Calculated properties

RuAgCuIn in Pmmm, no. 47 by SevenNet-0 (machine-learned potential) → shear modulus (Hill average) 32.92 GPa, Young's modulus (Hill average) 91.01 GPa, Poisson's ratio (Hill average) 0.382, longitudinal speed of sound in a polycrystal 4.187 km/s, transverse speed of sound in a polycrystal 1.828 km/s, elastic Debye temperature 242.3 K
ordered Sr0.5Ca0.5HfO3 in Fm-3m, no. 225 by DFT (r2SCAN) (remark: doubtful: it includes the strain energy of another functional's geometry) → formation energy -3.7 eV/atom
WCrB8 in C2/m, no. 12 by DFT (PBE) → lattice constant a 7.474 Å, lattice constant b 2.925 Å, lattice constant c 7.444 Å, density 6.649 g/cm³, mean distance to the nearest neighbour 1.838 Å, β of the conventional cell 98.37 °
phosphorus triiodide, atomically thin sheet by PET-MAD-S 1.6 (machine-learned potential) → lowest optical phonon at the zone centre (negative if imaginary) -113.8 cm⁻¹
4H-silicon carbide, (0001)-plane biaxial strain: -2.4% by DFT (PBEsol) (remark: without LO-TO splitting) → highest zone-center phonon 932 cm-1 [expt.: unstrained SiC (3-layer polytype, F-43m): highest zone-centre phonon = 795 cm⁻¹ (Raman)]
ordered WGe0.5Si1.5 in Cm, no. 8, under uniaxial strain of +2% in the [001] direction by PET-MAD-S 1.6 (machine-learned potential) → volume 14 Å³/atom
MnP-type nickel germanide by DFT (PBEsol) → volume 13 Å³/atom [expt.: volume = 13.40 Å³/atom (diffraction)]
TiWSn4 in Fdd2, no. 43 by DFT (PBEsol) → volume 21 Å³/atom
ordered In0.4Ga0.6P0.8As0.2 in Imm2, no. 44 by PET-OMat-S+D3(BJ) (machine-learned potential) → shear modulus (Hill average) 37.75 GPa, Young's modulus (Hill average) 96.09 GPa
LaSnAlTiO6 in F-43m, no. 216, under uniaxial strain of -1% in the [111] direction by DFT (PBE) (remark: doubtful: the cell's symmetry or starting geometry may have kept it from a lower structure) → calculated smallest direct gap 2.118 eV
fct iron platinum by SCAN → density of states within about 0.2 eV of the Fermi level 0.576 states/eV per atom, mean Fermi velocity 5.719 10⁵ m/s, spin polarisation near the Fermi level -51.73 %, largest spin moment on one atom 3.217 μB [expt.: ordered moment = 2.8 μB (for Fe, by neutron diffraction, on a bulk sample)]
ordered Hf0.8Ti0.2Se2, atomically thin sheet by DFT (r2SCAN) → electron affinity 5.3 eV
3R-WS2 in R3m by HSE06@PBE → calculated band gap 1.3 eV [expt.: optical gap = 2.07 eV (3R)]
dicesium trisulfide in Cmc2_1, no. 36, shear strain of +3.6% between the [010] and [001] directions by PW91 → electron effective mass 0.69 m_e
ferroelectric lithium tantalate in R3c, no. 161, (0001)-plane biaxial strain: +1% by GLLB-SC (remark: doubtful) → electron effective mass 1.25 m_e
aluminum fluoride in Pm-3m, no. 221, (111)-plane biaxial strain: +1.5% by DFT (PBEsol) → static dielectric constant 5 [expt.: unstrained AlF3 (R-3c): static permittivity = 6]